DFT results

According to r2SCAN, Mo2SnGe [R3m, rhombohedral] has a V/N of 17.1 Å3/atom.

According to HSE06, K2LiScBr6 [I4/m, tetragonal] (-0.75% biaxial strain in the (001) plane) has a V/N of 30.0 Å3/atom.

At the PBEsol level, Rb2Cu2STe [Amm2, orthorhombic] (-3% uniaxial strain along [010]) shows a V/N of 32.6 Å3/atom.

According to r²SCAN+SOC, antimony [Im-3m, cubic] (at 2 GPa) has a V/N of 26.1 Å3/atom. Experiment gives Sb (R-3m) at ambient pressure a volume of 29.96 Å³/atom (4 K, diffraction).

At the TM level, IrAl3 [P6_3/mmc, hexagonal] shows a V/N of 15.1 Å3/atom.

At the PBEsol level, SrMoPO2 [P4/mmm, tetragonal] (at 4 GPa) shows a V/N of 14.9 Å3/atom.

According to PBEsol, TiAu4 [I4/m, tetragonal] (-3% uniaxial strain along [110]) has a V/N of 16.4 Å3/atom.

At the rev-vdW-DF2 level, CdClI [P21/m] (+1.2% uniaxial strain along [001]) shows a V/N of 31.8 Å3/atom.

At the r2SCAN level, Ti2MoN3 [Immm, orthorhombic] (at 3 GPa) shows a V/N of 9.6 Å3/atom.

At the PBEsol level, TaRuCo2 [I4/mmm, tetragonal] (+1.6% biaxial strain in the (001) plane) shows a V/N of 12.8 Å3/atom.

According to mBEEF, NaCaLaBr6 [P3, trigonal] has a V/N of 28.9 Å3/atom.

According to PBEsol, WPt4 [I4/m, tetragonal] has a V/N of 15.0 Å3/atom.